Simulation summary

DFT-r2SCAN gives Mn4Co4BiSb3 in P-43m (using the Mn4Rh4BiSb3 cell parameters) (remark: doubtful: the cells may be in different spin or electronic states, so their differences needn't come from the stated change) a largest local spin magnetic moment μ_spin of 4.123 Bohr magnetons. Experiment gives unstrained Mn2InSbO6 (alloy, R3) an ordered moment of 3.2 μB (for Mn, 2 K, neutron powder diffraction). TASK predicts that Mn2InSbO6 in R3 (using the Mg2InSbO6 cell parameters) has a largest local spin magnetic moment μ_spin of 4.603 Bohr magnetons. BLYP+U predicts that PuCl3 in P6_3/m (under biaxial strain of +4.5% in the (0001) plane, other dimensions fixed) has a largest local spin magnetic moment μ_spin of 5.124 Bohr magnetons. DFT-PBEsol predicts that AgMn2InTe4 in I-42m ((001) plane strained biaxially by -0.75%) has a largest local spin magnetic moment μ_spin of 4.083 Bohr magnetons, a strain energy E_s of 0.406 meV per atom and a mean in-plane stress σ_∥ (positive = tensile) of -0.282 GPa. Measurements on CuV2O6 (P-1) find an ordered moment of 0.7 μB (triclinic, for Cu, 0 K, powder neutron diffraction with NMR extrapolation). rev-vdW-DF2+U gives CuV2O6 in P-1 a largest local spin magnetic moment μ_spin of 0.750 Bohr magnetons. Measurements on unstrained FeTaO4 (P42/mnm) find an ordered moment of 2.96 μB (for Fe, 77 K). DFT-PBEsol predicts that FeTaO4 in I-4m2 ((001) plane strained biaxially by -2.4%) (remark: doubtful: the result may have an error that comes from the set-up or the analysis) has a largest local spin magnetic moment μ_spin of 3.565 Bohr magnetons. DFT-HSE06 gives LiSrCuF6 in P312 (+2.25% uniaxial strain along [1-100], other dimensions held) a largest local spin magnetic moment μ_spin of 1.312 Bohr magnetons, a strain energy E_s of 1.943 meV per atom and a σ (uniaxial, tension positive) of 2.038 GPa. DFT-PBEsol gives BaMnWO6 in P312 (under uniaxial strain of +2% in the [11-20] direction) a largest local spin magnetic moment μ_spin of 2.526 Bohr magnetons, a strain energy E_s of 2.347 meV per atom and a σ (uniaxial, tension positive) of 2.687 GPa. Experiment gives Ba2LaRuO6 (P-1) an ordered moment of 1.96 μB (powder, for Ru, neutron diffraction). MS-B86bl predicts that Ba2LaRuO6 in P-1 (remark: not the ground state) has a largest local spin magnetic moment μ_spin of 2.053 Bohr magnetons. TM predicts that CaMgVI6 in P312 (under biaxial strain of +2% in the (0001) plane, other dimensions fixed) has a largest local spin magnetic moment μ_spin of 2.600 Bohr magnetons. DFT-r2SCAN predicts that Ba2HoSbO6 in Fm-3m ((001) plane strained biaxially by -3%) (remark: not the ground state) has a largest local spin magnetic moment μ_spin of 3.898 Bohr magnetons and a mean in-plane stress σ_∥ (positive = tensile) of -11.08 GPa. When NiWO4 (P2/c) is measured, the ordered moment is 2.25 μB (for Ni, by neutron diffraction, on a single crystal). DFT-PBEsol gives wolframite NiWO4 ((001) plane strained biaxially by -2%) (remark: not the ground state) a largest local spin magnetic moment μ_spin of 1.506 Bohr magnetons, a strain energy E_s of 7.994 meV per atom and a mean in-plane stress σ_∥ (positive = tensile) of -6.301 GPa.